Computed values

At the HSEsol level, cobalt phosphoselenide (CoPSe) (P2_1/c, #14) (under biaxial strain of +2.4% in the (100) plane, other dimensions fixed) shows a computed smallest direct gap of 1.392 eV.
According to LDA, K2CaPbCl6 (Fm-3m, #225) (remark: doubtful: it includes the strain energy of another functional's geometry) has a formation energy of -1.92 eV per atom.
At the PBEsol level, Ge2SSeTe2 (P2, #3) (constrained to the Sn2SSeTe2 lattice) shows a computed band gap of 0.46 eV.
According to r²SCAN, Ti2PtNiSi2 (R3m, #160) (+2.4% [11-20] uniaxial strain) has a lattice constant a of 4.041 Å, a lattice constant c of 19.73 Å, a density of 7.134 g/cm³, a mean distance to the nearest neighbour of 2.419 Å, a shortest distance from Pt to its first shell of neighbours of 2.502 Å and a longest distance from Pt to its first shell of neighbours of 2.547 Å.
According to r²SCAN, Ga2SbAs (Ima2, #46) (remark: doubtful: a label or description may not fit the structure that was computed) has an energy relative to the Cmmm order of 16.99 meV/atom.
According to PBEsol, barium chromate (BaCrO4) (I4_1/a, #88) (pressure: 2.5 GPa) has a hole mass (harmonic mean over directions) of 2.155 m_e.
At the SevenNet-l3i5 (machine-learned potential) level, MgTiBr6 (R-3, #148) shows an elastic constant C44 of 16.17 GPa, a Poisson's ratio (Hill average) of 0.234, a longitudinal speed of sound in a polycrystal of 3.087 km/s, a transverse speed of sound in a polycrystal of 1.819 km/s and an elastic Debye temperature of 196.1 K.
According to r²SCAN, CrMn2Fe (Fm-3m, #225) (remark: doubtful) has a density of states within about 0.2 eV of the Fermi level of 0.629 states/eV per atom, a mean Fermi velocity of 1.612 10⁵ m/s, a spin polarisation near the Fermi level of 88.07 % and a largest spin moment on one atom of 3.293 μB.
According to PBEsol, Zn2SSe (Cm, #8) (+0.5% [100] uniaxial strain) has a computed band gap of 1.57 eV.
According to LDA, hexagonal cadmium selenide (-2.4% [1-100] uniaxial strain) has a computed smallest direct gap of 0.253 eV. In the lab, unstrained CdSe (α, P63mc) shows a band gap of 1.74 eV (298 K).
At the HSE06@PBE level, LiCaH3 (Pm-3m, #221) shows a computed band gap of 2.36 eV.
At the PBEsol level, Fe3Al2Si (P-3m1) shows a density of states within about 0.2 eV of the Fermi level of 0.915 states/eV per atom, a spin polarisation near the Fermi level of -34.98 %, a largest spin moment on one atom of 0.366 μB, a magnetocrystalline anisotropy (positive for an easy axis) of 0.000 meV/atom, a magnetocrystalline anisotropy per volume (positive for an easy axis) of -0.005 MJ/m³ and an orbital moment of the most magnetic element of 0.018 μB.
At the HSE12s level, Ca3CuN2O (P4/mmm, #123) (uniaxial [001] strain of +3%, laterally clamped) shows a density of states within about 0.2 eV of the Fermi level of 0.443 states/eV per atom, an energy relative to the unstrained cell of 8.988 meV/atom and a uniaxial stress, positive in tension of 6.087 GPa.
At the PBEsol level, Pd2Pt3Ni2 (I4mm, #107) shows a volume of 13.6 Å³ per atom.
At the PBEsol level, Ag7Cd (Fm-3m, #225) shows a density of states within about 0.2 eV of the Fermi level of 0.280 states/eV per atom.
At the r²SCAN+D3(BJ) level, C10H12N2O8S2 (P-1) (remark: doubtful) shows an electron effective mass of 5.80 electron masses.
According to HSE12s, Mg2Y3Al (P-3m1, #164) (constrained to the Mg2Y3In lattice) has a computed band gap of 0.00 eV.
According to vdW-DF-cx, CaSn2ZnO4 (Imm2, #44) (remark: doubtful: it relaxed to a cell whose proportions differ from the given one's by over 8%) has a hole mass (harmonic mean over directions) of 0.444 m_e.
According to PET-OMat-S (machine-learned potential), Ti4TaAl5 (P4/mmm) has a formation energy of -0.38 eV per atom.
According to HSE06, Pt2Ni3IrAl6 (Amm2, #38) (remark: doubtful: it includes the strain energy of another functional's geometry) has a formation energy of -0.92 eV per atom.
According to r²SCAN, ZrNbC (P-3m1, #164) (pressure: 10 GPa) has a volume of 14.8 Å³ per atom.
According to TASK, Ag2CuAl4 (R3m, #160) (under biaxial strain of -3% in the (0001) plane, other dimensions fixed) (remark: doubtful) has a density of states within about 0.2 eV of the Fermi level of 0.240 states/eV per atom.
At the rVV10 level, C2H4N4 (Cc, #9) shows a volume of 9.6 Å³ per atom. In experiments on it, the volume is 10.35 Å³/atom (296 K, diffraction).
At the HSE06 level, VNi7 (Fm-3m, #225) shows a computed band gap of 0.00 eV.